- Co4BeO5 in No. 119: r2SCAN+U calculated VBM–CBM gap 1.80 eV
- GeTe in No. 62: HSE06 hybrid DFT calculated VBM–CBM gap 0.64 eV [observed: GeTe (distorted rock salt, R3m): band gap 0.6 eV]
- LuCsO2 in No. 166: r2SCANh calculated VBM–CBM gap 3.57 eV
- BeSiN2 in No. 115: HSE06 hybrid DFT calculated VBM–CBM gap 4.72 eV